First-principles data

Crystal; Space group; lab value; Theory; Result
NaNO2; Imm2; optical gap = 3.22 eV (77 K, optical absorption onset); PBE0; calculated smallest direct gap 5.50 eV
CsCl-type CsI; Pm-3m; volume = 47.62 Å³/atom (diffraction); BEEF-vdW; V/N 52.9 Å3/atom